B3LYP predicts that the tin fluoride SnF₄ (C2/c, monoclinic) has a calculated minimum direct energy gap of 5.066 eV.
HSE06 hybrid DFT gives GaAl2B2As5 (R3m) a calculated minimum direct energy gap of 1.113 eV.
DD-r2SCANH gives the tungsten molybdenum selenide WMo₂Se₆ (P6̄m2, hexagonal) (+3% biaxial strain parallel to (0001)) a calculated minimum direct energy gap of 1.551 eV.
r2SCAN0 predicts that Al4GeO4 (Cmc21) has a calculated minimum direct energy gap of 4.525 eV.
rev-vdW-DF2 predicts that SnSiSSe3 (P21/m) (on the lattice of SnGeSSe3) has a calculated minimum direct energy gap of 0.657 eV.
HSE06 hybrid DFT predicts that CsBrF6 (R-3m) (+1.5% uniaxial strain along [0001]) has a calculated minimum direct energy gap of 5.318 eV, a total energy per atom referenced to zero strain of 0.015 meV atom⁻¹ and a uniaxial normal stress (compression negative) of 0.152 GPa.
rVV10 predicts that C₆F₄I₂ (P2₁/c, monoclinic) has a calculated minimum direct energy gap of 2.582 eV.
HSE06@PBE predicts that Ga₂Al₄P₅As (Cm, monoclinic) (+3% biaxial strain parallel to (001)) has a calculated minimum direct energy gap of 2.436 eV.
r2SCANh predicts that the barium strontium gallium fluoride BaSrGa₂F₁₀ (Imm2, orthorhombic) has a calculated minimum direct energy gap of 7.105 eV.
HSE06 hybrid DFT predicts that LaTaN₂O (Fmmm, orthorhombic) (+1.5% biaxial strain parallel to (100)) has a calculated minimum direct energy gap of 1.635 eV, a total energy per atom referenced to zero strain of 9.125 meV atom⁻¹ and an avg. in-plane stress (+ = tension) of 7.580 GPa. Experimentally, unstrained LaTaN2O (alloy, Imma) has a band gap of 2.0 eV (optical measurement).
TASK gives C₁₀H₄Br₂N₄S₄ (P2₁/c, monoclinic) (at 2 gigapascals) a calculated minimum direct energy gap of 1.575 eV.
HSE06 hybrid DFT gives Sr₂HFBr₂ (P4̄m2, tetragonal) (lattice fixed to that of Ba₂HFBr₂) a calculated minimum direct energy gap of 5.118 eV.
B3LYP predicts that InAlPSb (P-4m2) has a calculated minimum direct energy gap of 1.204 eV.
PBE0 predicts that LaScAg₂Cd₂P₄ (P3m1, trigonal) has a calculated minimum direct energy gap of 2.066 eV.
B1WC predicts that Be2Zn2STe3 (Pmm2) (at 0.5 GPa) has a calculated minimum direct energy gap of 2.363 eV and a median of the optical transition energies of 5.957 eV.
r2SCAN0 gives Hf₂SnSSe₅ (P3m1, trigonal) (+1% biaxial strain parallel to (0001)) a calculated minimum direct energy gap of 2.781 eV.
LDA (VWN) gives CdB2O4 (I4/m) (-3.6% uniaxial strain along [001]) a calculated minimum direct energy gap of 3.291 eV.
r2SCAN meta-GGA predicts that the lanthanum bismuth oxide La₂Bi₄O₉ (C2, monoclinic) has a calculated minimum direct energy gap of 2.010 eV.
HSE06 hybrid DFT gives tetragonal rutile SnO₂ ([110]–[001] shear strain: +2.25%) (remark: doubtful: two programs disagree under PBEsol) a calculated minimum direct energy gap of 2.897 eV. Experimentally, unstrained SnO2 (P42/mnm) has a band gap of 3.47 eV (298 K).
DFT-LDA gives the magnesium ruthenium hydride Mg₂RuH₆ (Fm3̄m, cubic) (at 3 gigapascals) a calculated minimum direct energy gap of 3.030 eV.
HSE06 hybrid DFT predicts that the calcium lead yttrium oxide CaPbY₄O₈ (F4̄3m, cubic) has a calculated minimum direct energy gap of 4.210 eV, a G_H of 41.04 GPa, a modulus of elasticity (Hill average) of 110.5 GPa, an elastic constant C11 of 165.6 GPa, an elastic constant C12 of 96.18 GPa and an elastic constant C44 of 45.88 GPa.
HSE06 hybrid DFT gives Al₃B₂As₅ (Imm2, orthorhombic) (lattice fixed to that of Ga₃B₂As₅) a calculated minimum direct energy gap of 1.505 eV.
DD-r2SCANH predicts that the sodium scandium sulfide NaScS₂ (R3̄m, rhombohedral) ([112̄0] axis strained uniaxially by +3%) has a calculated minimum direct energy gap of 3.841 eV.
HSE06 hybrid DFT gives SiN2 (Pa-3) (+1.2% biaxial strain in the (001) plane) a calculated minimum direct energy gap of 7.289 eV, a total energy per atom referenced to zero strain of 5.391 meV atom⁻¹ and an avg. in-plane stress (+ = tension) of 10.15 GPa.
r2SCAN meta-GGA predicts that the magnesium zirconium titanium oxide Mg₂ZrTiO₆ (R3, rhombohedral) (+1% biaxial strain parallel to (112̄0)) has a calculated minimum direct energy gap of 4.103 eV.
r2SCAN meta-GGA predicts that YSb₂O₄Cl (P4/mmm, tetragonal) has a calculated minimum direct energy gap of 1.876 eV.
HSEsol predicts that an isolated sheet of ScGeBiTe₄ (strained +3% along both in-plane axes) has a calculated minimum direct energy gap of 1.093 eV.
r2SCANh gives Mg₂Ge₂SbPAs₂ (P1, triclinic) a calculated minimum direct energy gap of 1.520 eV.
PBEsol0 predicts that KZnCdBO₃Cl₂ (R3, rhombohedral) (at 0.5 gigapascals) has a calculated minimum direct energy gap of 5.997 eV.
r2SCAN meta-GGA predicts that orthorhombic WO₃ (Pbcn, orthorhombic) has a calculated minimum direct energy gap of 1.906 eV. When WO3 (P21/c) is measured, the smallest direct gap is 3.5 eV (direct optical gap, photoelectrochemical).
r2SCAN meta-GGA predicts that the lithium aluminum sulfide LiAlS₂ (I4̄2d, tetragonal) has a calculated minimum direct energy gap of 4.043 eV.
HSE06 hybrid DFT predicts that anticotunnite Li₂O has a calculated minimum direct energy gap of 7.541 eV.